DFT results

In experiments on WO3 (P6/mmm) at ambient pressure, the volume is 14.99 Å³/atom (diffraction). When hexagonal WO3 (P6/mmm) (at 20 GPa) is calculated with DFT (PBEsol), the volume per atom is 13.7 Å3/atom.

When InGaPSb (P3m1, #156) is calculated with DFT (PBEsol), the volume per atom is 26.9 Å3/atom.

We ran r²SCAN+D3(BJ) on WMoSe3Te (P3m1) (-3.6% biaxial strain in the (0001) plane) and found that its volume per atom is 20.5 Å3/atom.

We ran DFT-LDA on B2NP (P-6m2) and found that its volume per atom is 12.6 Å3/atom.

We ran PET-MAD-S 1.6 (machine-learned potential) on Cd<sub>5</sub>PbTe<sub>6</sub> (C2/m, #12) and found that its volume per atom is 29.2 Å3/atom.

When Sr2TiNbO6 (P4/mmm) is calculated with DFT (PBE), the volume per atom is 12.9 Å3/atom.

When Co2Ni3Si10 (R-3m) is calculated with GFN1-xTB (tight binding), the volume per atom is 14.3 Å3/atom.

When ordered WS<sub>0.25</sub>Se<sub>1.75</sub> (Cm, #8) is calculated with r²SCAN+rVV10, the volume per atom is 20.4 Å3/atom.

In experiments on unstrained YTaO4 (P2/c), the volume is 12.22 Å³/atom (diffraction). When YTaO4 (P21) (-1% biaxial strain in the (001) plane) is calculated with DFT (PBEsol), the volume per atom is 11.6 Å3/atom.

We ran DFT (PBE) on ordered TaAs<sub>0.5</sub>P<sub>0.5</sub> (Imm2, #44) (under uniaxial strain of -0.5% in the [010] direction) and found that its volume per atom is 16.7 Å3/atom.

Measurements on NaCrSe2 (R-3m) find a volume of 20.50 Å³/atom (300 K, diffraction). When NaCrSe<sub>2</sub> (R-3m, #166) is calculated with r2SCAN meta-GGA, the volume per atom is 20.7 Å3/atom.

When NiTi<sub>2</sub>S<sub>4</sub> (C2/m, #12) is calculated with PET-OMat-S (machine-learned potential), the volume per atom is 16.0 Å3/atom.

When ordered MoS<sub>0.25</sub>Te<sub>1.75</sub> (P3m1, #156) (biaxial ε<sub>∥</sub> = +1.2%, (0001) plane) is calculated with rev-vdW-DF2, the volume per atom is 24.7 Å3/atom.

We ran rev-vdW-DF2 on ordered Si<sub>0.5</sub>Sn<sub>0.5</sub> (P6<sub>3</sub>mc, #186) and found that its volume per atom is 28.2 Å3/atom.

When Ba<sub>3</sub>O<sub>2</sub>Se (I4/mmm, #139) is calculated with DFT (PBEsol), the volume per atom is 26.9 Å3/atom.

As measured, TiSe2 (P-3m1) has a volume of 21.80 Å³/atom (diffraction). When 1T-TiSe<sub>2</sub> (P-3m1, #164) is calculated with rev-vdW-DF2, the volume per atom is 21.4 Å3/atom.

When ordered GaP<sub>0.75</sub>Sb<sub>0.25</sub> (Amm2, #38) is calculated with WC, the volume per atom is 22.5 Å3/atom.

We ran PET-OMat-S (machine-learned potential) on PtInAl (F-43m, #216) and found that its volume per atom is 20.1 Å3/atom.

We ran DFT (PBEsol) on Ag<sub>2</sub>PbGeS<sub>4</sub> (Aem2, #39) and found that its volume per atom is 23.7 Å3/atom.

When TiRuO<sub>4</sub> (P-42<sub>1</sub>m, #113) (under uniaxial strain of +0.5% in the [001] direction) is calculated with DFT (PBE), the volume per atom is 10.7 Å3/atom.

We ran DFT (PBE) on InVCSn (P3m1, #156) (at 1.5 GPa) and found that its volume per atom is 19.5 Å3/atom.

We ran DFT (PBEsol) on WGe<sub>2</sub> (P6<sub>2</sub>22, #180) and found that its volume per atom is 14.9 Å3/atom.

When Rb<sub>5</sub>PI<sub>2</sub> (P4/mmm, #123) is calculated with PBE+D3, the volume per atom is 53.8 Å3/atom.

We ran DFT (PBE) on HfTiN (Cmmm, #65) (under uniaxial strain of -2.4% in the [010] direction) and found that its volume per atom is 13.8 Å3/atom.